Crystal, Space group, System, Functional, Remark, Result, lab value
Ru3Co2Rh3, "Pmm2, No. 25", -, DFT-PBEsol, -, volume per atom 12.7 Å^3/atom, -
Pb3SiO, "Pm-3m, No. 221", -, MACE-MPA-0 (machine-learned potential), -, shear modulus (VRH average) 18.14 GPa; Young's modulus (Voigt–Reuss–Hill average) 50.31 GPa; c11 114.1 GPa; c12 53.74 GPa; c44 12.74 GPa; νH 0.387, -
ScGe2BiSe5, R3m, -, HSE03, -, computed band-gap energy 0.25 eV, -
ScHf2NbC4, P2/m, -, DFT (r2SCAN), -, average distance from the Nb site to its 6 nearest neighbors 2.268 Å, -
Pb4S2SeTe, "I-42m, No. 121", -, DFT (r2SCAN), -, hole eff. mass (directional harmonic avg.) 0.559 m_e, -
Ga3AlAsBi3, "Pmm2, No. 25", on the lattice of Ga3AlPBi3, DFT (r2SCAN), -, average distance from each atom to its closest neighbor 2.630 Å; average distance from the As site to its 4 nearest neighbors 2.528 Å, -
CaZnPH, R-3m, -, MS-B86bl, -, CBM effective mass 0.42 m_e, -
BaFeS2O8, "P-3m1, No. 164", +1.5% uniaxial strain along [0001], r2SCAN+rVV10, -, net magnetization 0.33 μB/atom, -
In2Al2PAs3, "Cmm2, No. 35", +1.5% biaxial strain in the (001) plane, mBEEF, -, computed minimum vertical band gap 1.367 eV, -
HfCrRuAl, F-43m, -, DFT-PBEsol, -, B0 179 GPa, -
Na2CaMnP2O8, "P-3m1, No. 164", -, SevenNet-l3i5 (machine-learned potential), -, lowest Γ-point phonon frequency excluding acoustic modes (imaginary reported as negative) -85.91 cm⁻¹, -
CaP2GeO6, "R-3, No. 148", on the lattice of CaB2GeO6, DFT (r2SCAN), -, average distance from each atom to its closest neighbor 1.693 Å; average distance from the P site to its 3 nearest neighbors 1.564 Å, -
C18H16Cl2N4O2Se2, P-1, -, r2SCAN+rVV10, -, volume per atom 10.8 Å^3/atom, -
2H delafossite CuGaO2, -, +2% uniaxial strain along [0001], DFT-PBEsol, -, cell parameter a 2.956 Å; lattice parameter c 11.66 Å; ρ 6.220 g/cm³; average distance from each atom to its closest neighbor 1.905 Å; distance from oxygen to the closest atom in its first coordination shell 1.874 Å; maximum distance from O to its first-shell neighbors 1.999 Å, unstrained CuGaO2 (R-3m): density 6.034 g/cm³ (X-ray)
V2CrMn, "P4/mmm, No. 123", -, hybrid DFT (HSE06), -, density of states within about 0.2 eV of the Fermi energy 0.516 states/eV per atom; average Fermi velocity 5.016 10⁵ m/s, -
SrHfPb2O6, "F-43m, No. 216", -, MACE-MPA-0 (machine-learned potential), -, volume per atom 14.9 Å^3/atom, -
MgCdHgS3, "C2221, No. 20", -, DFT (r2SCAN), -, ΔEf -0.88 eV atom⁻¹, -
BaAuSn, "Pnma, No. 62", -, DFT (r2SCAN), doubtful: it includes the strain energy of another functional's geometry, E − E(P-6m2) 28.38 meV atom⁻¹, -
Ga6AlInAs7Sb, "Cm, No. 8", -1% uniaxial strain along [001], LAK, -, CBM effective mass 0.09 m_e, -
rock-salt CdO, -, +0.8% biaxial strain in the (001) plane, DFT-PBEsol, -, volume per atom 13.1 Å^3/atom, unstrained CdO (Fm-3m): volume 12.95 Å³/atom (diffraction)
Co4PtSi5, "P4/m, No. 83", -, SOGGA, -, net magnetization 0.13 μB/atom, -
TaMoCr2C2, "Pm, No. 6", -, HSE03, -, volume per atom 11.3 Å^3/atom, -
C16H10ZnN4O2, "P-1, No. 2", -, rVV10, doubtful, CBM effective mass 4.99 m_e, -
CdSbO2Cl, "C2/m, No. 12", -, DFT (r2SCAN), -, volume per atom 17.7 Å^3/atom, -